{"formula": "Er", "sg": "P63/mmc", "measured": "shear modulus 29.62 GPa (A3 (hcp)), Young's modulus 70 GPa, Poisson's ratio 0.238 (hcp), C11 84.1 GPa (hexagonal, single crystal, 298 K), C12 30.5 GPa (hcp, single crystal, 298 K), C13 22.7 GPa (hcp, single crystal, 298 K, adiabatic)", "xc": "AM05", "G_iso [GPa]": 31.1, "effective isotropic Young modulus Y [GPa]": 76.1, "aggregate Poisson's ratio": 0.223, "elastic modulus C11 [GPa]": 86.1, "elastic modulus C12 [GPa]": 24.4, "elastic modulus C13 [GPa]": 24.0}
{"formula": "In2Te3", "sg": "Imm2, orthorhombic", "case": "r2SCAN+rVV10 optimized structure", "measured": "In2Te3 (α, F-43m): band gap 1.2 eV (0 K)", "xc": "QSGW", "calculated electronic band gap [eV]": 1.4}
{"formula": "chalcopyrite ZnSiAs2", "measured": "a = 5.61, c = 10.88 Å (chalcopyrite, 298 K)", "xc": "HSE06", "lattice parameter a [Å]": 5.632, "c [Å]": 10.927}
{"formula": "orthorhombic SiSe2", "xc": "HSE06", "calculated lowest direct bandgap [eV]": 3.57}
{"formula": "Zn2P2S6", "sg": "C2/m", "xc": "HSE06", "enthalpy of formation [eV atom⁻¹]": -0.5}
{"formula": "klockmannite CuSe", "sg": "P63/mmc, hexagonal", "measured": "formation enthalpy -0.205 eV/atom (298 K)", "xc": "PET-OMat (a learned potential that was trained on PBE), at its own relaxed structure and not DFT's", "enthalpy of formation [eV atom⁻¹]": -0.1}
{"formula": "beta-PbF2", "measured": "band gap 5.0 eV (CaF2 type, approximate)", "xc": "rVV10", "calculated lowest direct bandgap [eV]": 4.42}
{"formula": "MoBr3", "sg": "Pmmn, orthorhombic", "measured": "volume 28.53 Å³/atom (diffraction)", "xc": "revPBE", "remark": "it relaxed far from the starting structure", "atomic volume [Å³ per atom]": 53}
{"formula": "zinc-blende CuCl", "sg": "F-43m, cubic", "measured": "volume 19.90 Å³/atom (diffraction)", "xc": "B3LYP", "atomic volume [Å³ per atom]": 21}
{"formula": "SrGa2O4", "sg": "P21/c, monoclinic", "measured": "SrGa2O4 (phase not stated): optical gap 4.7 eV (optical absorption)", "xc": "B3LYP", "calculated electronic band gap [eV]": 5.1}
{"formula": "GdCd4O(BO3)3", "sg": "Cm", "xc": "PBE0", "spin moment at the Gd site [Bohr magnetons]": 6.86}
{"formula": "BaAl4Se7", "sg": "Pc, monoclinic", "case": "r2SCAN+rVV10 optimized structure", "xc": "r2SCAN+rVV10 with independent particles and HSE06's gap, where absorption reaches 1 per μm", "calculated E_g^opt [eV]": 3.74}
{"formula": "BiPS4", "sg": "Ibca, orthorhombic", "case": "r2SCAN+rVV10 optimized structure", "xc": "r2SCANh", "calculated lowest direct bandgap [eV]": 2.33}
{"formula": "In(OH)3", "sg": "R-3, rhombohedral", "measured": "In(OH)3 (Im-3): band gap 5.15 eV", "xc": "optB88-vdW", "calculated lowest direct bandgap [eV]": 2.91}
{"formula": "cubic TlI", "measured": "volume 36.99 Å³/atom (diffraction)", "xc": "B3LYP", "atomic volume [Å³ per atom]": 43}
{"formula": "B19 MoPt", "xc": "revTPSS", "atomic volume [Å³ per atom]": 15}